Computed values

When GaAlN2 in P3m1 is calculated with SCAN (remark: doubtful: it includes the strain energy of another functional's geometry), the heat of formation is -1.09 eV per atom. We ran PET-OMAD-S (machine-learned potential) on YAu2Si2 in I4/mmm and found that its cell volume per atom is 18.0 A^3/atom. When 4H-Ge in #194 (under biaxial strain of -1% in the (0001) plane) is calculated with GGA-PBEsol, the cell volume per atom is 22.6 A^3/atom. Experimentally, unstrained Ge (Fd-3m) has a volume of 22.64 Å³/atom (298 K, diffraction). When wurtzite MgO in P63mc is calculated with r²SCAN (remark: without LO-TO splitting), the highest optical phonon frequency at Γ is 539 cm-1. Experimentally, MgO (rocksalt, Fm-3m) has a highest zone-centre phonon of 401 cm⁻¹ (powder, IR absorption). When beta-GaN (under biaxial strain of +2.4% in the (001) plane) is calculated with HSE06@PBE, the calculated energy gap is 2.71 eV. Measurements on unstrained GaN (cubic, F-43m) find a band gap of 3.3 eV. We ran r²SCAN on delta-WN in P-6m2 and found that its cell volume per atom is 10.2 A^3/atom. Measurements on it find a volume of 10.23 Å³/atom (diffraction). We ran GGA-PBE on GaMnPt2 in #225 (constrained to the Co2MnGa lattice) and found that its density of states within about 0.2 eV of the Fermi energy is 0.606 states/eV per atom, its average Fermi velocity is 4.531 10⁵ m/s, its spin polarization P close to the Fermi level is -38.11 % and its maximum local spin moment is 3.154 μB. We ran GGA-PBE on OsCaO3 in #140 ([110] axis strained uniaxially by +0.75%) and found that its cell volume per atom is 12.1 A^3/atom. When a sheet of Sb2Ge2S5 is calculated with vdW-DF, the conduction band minimum below the vacuum level is 4.94 eV. When Mg5In in P-62m (+0.75% uniaxial strain along [0001]) is calculated with LDA, the strain energy per atom is 0.216 meV per atom and the uniaxial normal stress (compression negative) is 0.283 GPa. We ran LDA (VWN) on CdI2-type PtSe2 (remark: doubtful) and found that its density of states within about 0.2 eV of the Fermi energy is 0.246 states/eV per atom and its average Fermi velocity is 4.389 10⁵ m/s. When AlAs is calculated with PET-OMat-S (machine-learned potential), the heat of formation is -0.48 eV per atom. Measurements on it find a formation enthalpy of -120 kJ/mol (298 K, thermochemical tables). We ran PET-OMat-S (machine-learned potential) on PdCo5 in P-6m2 (-1.2% biaxial strain in the (11-20) plane) and found that its strain energy per atom is 3.406 meV per atom and its half-trace of the in-plane stress tensor (compression negative) is -3.877 GPa. When ZnTe (under biaxial strain of +2% in the (001) plane) is calculated with GGA-PBE (remark: without LO-TO splitting), the highest optical phonon frequency at Γ is 163 cm-1. As measured, unstrained ZnTe (zinc blende, F-43m) has a highest zone-centre phonon of 177 cm⁻¹ (single crystal, 300 K, off-resonance Raman). When TiSc2SrO6 in #146 is calculated with MACE-MPA-0 (machine-learned potential), the C44 is 51.09 GPa, the ν_H is 0.306, the longitudinal wave speed c_L in a polycrystal is 7.187 km s⁻¹, the S-wave velocity of the polycrystalline material is 3.798 km s⁻¹ and the Debye temperature derived from elastic moduli is 542.6 K. When AlGa2P3 in #156 ([0001] axis strained uniaxially by +2%) is calculated with GW (G0W0@PBE), the calculated minimum direct band gap is 2.647 eV.